Task: estimate the PBE+D3(BJ) result for orthorhombic ordered VW₀.₅Mo₀.₅S₄ (Pmm2, no. 25).
Answer: lattice constant a 3.144 Å, lattice constant b 11.79 Å, lattice constant c 5.451 Å, density 5.243 g/cm³, mean distance to the nearest neighbour 2.354 Å and mean distance from V to its 6 nearest neighbours 2.347 Å

Task: estimate the PBE result for an Al dopant on an In site in orthorhombic YScInN₃ (Imm2, no. 44) (1 in 5).
Answer: lattice constant a 3.324 Å, lattice constant b 4.695 Å, lattice constant c 9.929 Å, mean distance from the doped site to its 6 nearest neighbours 2.294 Å and change in volume per atom -1.486 %

Task: estimate the r²SCAN result for a Si dopant on a Ge site (site 2 of 2) in monoclinic SnGe₂N₄ (P2₁/m, no. 11) (1 in 8).
Answer: lattice constant a 8.241 Å, lattice constant b 3.173 Å, lattice constant c 8.311 Å, mean distance from the doped site to its 4 nearest neighbours 1.756 Å and change in volume per atom -1.442 %

Task: estimate the PBE result for a P dopant on an As site in loellingite FeAs₂ (6.25% P).
Answer: lattice constant a 5.293 Å, lattice constant b 5.979 Å, lattice constant c 2.883 Å, mean distance from the doped site to its 4 nearest neighbours 2.336 Å and change in volume per atom -1.040 %

Task: estimate the PBEsol result for a F dopant on an O site (site 1 of 4) in monoclinic ordered Sn₀.₅Si₀.₅O₂ (P2₁, no. 4) (12.5% F).
Answer: lattice constant a 5.499 Å, lattice constant b 4.225 Å, lattice constant c 8.455 Å, mean distance from the doped site to its 2 nearest neighbours 1.781 Å and change in volume per atom 11.32 %

Task: estimate the PBEsol result for monoclinic ZnWO₄.
Answer: lattice constant a 4.671 Å, lattice constant b 5.717 Å and lattice constant c 4.927 Å
In the lab, ZnWO4 (P2/c) shows a = 4.684, b = 5.71, c = 4.922 Å (monoclinic wolframite, powder, diffraction, on the paper's own axes).

Task: estimate the PBEsol result for a C dopant on a N site (next to 3 Al and 3 Sc) in rhombohedral Sc₂YAl₂N₅ (R3̄m, no. 166) (20% C).
Answer: lattice constant a 3.136 Å, lattice constant c 38.49 Å, mean distance from the doped site to its 6 nearest neighbours 2.243 Å and change in volume per atom 2.677 %

Task: estimate the PBE result for a Ti dopant on a Zr site in cubic Laves phase ZrMo₂ (1 in 8).
Answer: lattice constant a 7.587 Å, mean distance from the doped site to its 16 nearest neighbours 3.164 Å and change in volume per atom -0.927 %

Q: What does PBE give for a Hg dopant on an In site (site 2 of 2) in monoclinic ordered In₀.₄Ga₀.₄Al₀.₂Sb (Cm, no. 8) (1 in 6)?
A: The lattice constant a is 15.00 Å, the lattice constant b is 4.497 Å, the lattice constant c is 11.03 Å, the mean distance from the doped site to its 4 nearest neighbours is 2.817 Å and the change in volume per atom is -0.386 %.

Task: estimate the PBE result for a sheet of NbWS4.
Answer: lattice constant a 3.275 Å, lattice constant b 5.683 Å, mean distance to the nearest neighbour 2.431 Å, height between the outermost atoms 3.135 Å and mean distance from Nb to its 6 nearest neighbours 2.467 Å

Task: estimate the PBEsol result for trigonal Ga₅AlAs₆ (P3m1, no. 156).
Answer: lattice constant a 4.010 Å and lattice constant c 19.82 Å

Task: estimate the PBEsol result for Pb substituting for Ti (site 1 of 2) in Ti4C3 (C2/m) (under +3% of biaxial strain in the (10-10) plane, 25% Pb).
Answer: lattice constant a 6.253 Å, lattice constant b 3.623 Å, lattice constant c 8.570 Å, mean distance from the doped site to its 4 nearest neighbours 2.308 Å and change in volume per atom 7.319 %

Task: estimate the PBEsol result for hexagonal CsInO₂ (P6₃/mmc, no. 194).
Answer: lattice constant a 3.416 Å, lattice constant c 13.22 Å, density 6.950 g/cm³, mean distance to the nearest neighbour 2.433 Å and shortest distance between two atoms 2.256 Å

Task: estimate the r2SCAN+rVV10 result for a Bi dopant on a S site (site 2 of 4) in trigonal ordered W₀.₅Mo₀.₅SeS (P3m1, no. 156) (1 in 12).
Answer: lattice constant a 3.244 Å, lattice constant c 26.01 Å, mean distance from the doped site to its 3 nearest neighbours 2.873 Å and change in volume per atom 2.173 %

Task: estimate the PBE+D3(BJ) result for a vanadium dopant on a Zr site in hexagonal ZrWS₄ (P6̄m2, no. 187) (1 in 4).
Answer: lattice constant a 3.286 Å, lattice constant c 12.01 Å, mean distance from the doped site to its 6 nearest neighbours 2.375 Å and change in volume per atom -3.158 %

Q: What does PBE give for tetragonal CuAlSiSe₄ (I4̄, no. 82)?
A: The lattice constant a is 5.519 Å and the lattice constant c is 10.71 Å.

Q: What does PBE give for an In dopant on a Hg site in hexagonal KHgSb (P6̄m2, no. 187) (1 in 8)?
A: The lattice constant a is 4.914 Å, the lattice constant c is 5.384 Å, the mean distance from the doped site to its 3 nearest neighbours is 2.845 Å and the change in volume per atom is 1.181 %.

Q: What does r²SCAN give for Mg substituting for Al (site 2 of 2) in GaAlN2 (P3m1) (1 in 8)?
A: The lattice constant a is 3.156 Å, the lattice constant c is 10.25 Å, the mean distance from the doped site to its 4 nearest neighbours is 2.035 Å and the change in volume per atom is 1.437 %.

Task: estimate the PBEsol result for a Fe dopant on a Ni site (next to 3 Au, 1 Cu, 6 Ni and 4 Sn) in rhombohedral Ni₄AuCuSn₂ (R3̄m, no. 166) (1 in 16).
Answer: lattice constant a 4.235 Å, lattice constant c 21.00 Å, mean distance from the doped site to its 14 nearest neighbours 2.804 Å and change in volume per atom 0.355 %

Task: estimate the PBEsol result for MgCdTe2 (R3m).
Answer: lattice constant a 4.576 Å and lattice constant c 22.34 Å

Task: estimate the PBEsol result for TlGaPAs (Pmm2).
Answer: lattice constant a 4.081 Å, lattice constant b 4.123 Å and lattice constant c 5.883 Å

Q: What does PBE+D3(BJ) give for Ge substituting for In (site 1 of 2) in γ-InSe (R3m) (1 in 14)?
A: The lattice constant a is 4.030 Å, the lattice constant c is 24.84 Å, the mean distance from the doped site to its 4 nearest neighbours is 2.632 Å and the change in volume per atom is -0.606 %.

Task: estimate the PBEsol result for tetragonal ordered NiZnSb₀.₅As₀.₅ (P4mm, no. 99).
Answer: lattice constant a 3.569 Å and lattice constant c 6.869 Å

Task: estimate the PBEsol result for rhombohedral YInAl₂N₄ (R3m, no. 160).
Answer: lattice constant a 3.140 Å, lattice constant c 30.57 Å, density 5.987 g/cm³, mean distance to the nearest neighbour 2.184 Å and shortest distance between two atoms 2.111 Å

Task: estimate the PBE result for monoclinic ordered In₀.₂₅Ga₀.₇₅As (Cm, no. 8).
Answer: lattice constant a 15.37 Å, lattice constant b 4.132 Å, lattice constant c 7.162 Å, density 5.138 g/cm³, mean distance to the nearest neighbour 2.511 Å and β of the conventional cell 117.6 °

Q: What does r²SCAN give for As substituting for Ge in Y4Ge3 (I-43d) (16.7% As)?
A: The lattice constant a is 8.820 Å, the mean distance from the doped site to its 8 nearest neighbours is 3.070 Å and the change in volume per atom is -0.832 %.

Q: What does PBEsol give for La3FeO6 (R3)?
A: The lattice constant a is 5.926 Å and the lattice constant c is 14.55 Å.

Q: What does r²SCAN give for an Al dopant on a Si site in trigonal Zn₃Si₂GeN₆ (P31m, no. 157) (1 in 6)?
A: The lattice constant a is 5.351 Å, the lattice constant c is 5.251 Å, the mean distance from the doped site to its 4 nearest neighbours is 1.916 Å and the change in volume per atom is 0.309 %.

Q: What does PBEsol give for a N dopant on a C site in cubic NbC (3.7% N)?
A: The lattice constant a is 4.448 Å, the mean distance from the doped site to its 6 nearest neighbours is 2.266 Å and the change in volume per atom is -0.107 %.

Q: What does PBEsol give for orthorhombic WTiO₄ (Cmmm, no. 65)?
A: The lattice constant a is 6.631 Å, the lattice constant b is 6.859 Å, the lattice constant c is 2.841 Å, the density is 7.601 g/cm³, the mean distance to the nearest neighbour is 1.971 Å and the shortest distance between two atoms is 1.957 Å.

Q: What does PBEsol give for a Si dopant on an As site (site 5 of 8) in triclinic ordered In₀.₁₂₅Ga₀.₈₇₅As (P1, no. 1) (1 in 16)?
A: The lattice constant a is 4.007 Å, the lattice constant b is 7.750 Å, the lattice constant c is 12.59 Å, the mean distance from the doped site to its 4 nearest neighbours is 2.417 Å and the change in volume per atom is -0.314 %.

Task: estimate the r²SCAN result for cubic Pt₃Hg (Pm3̄m, no. 221).
Answer: lattice constant a 4.040 Å, density 19.80 g/cm³, mean distance to the nearest neighbour 2.856 Å and shortest distance between two atoms 2.856 Å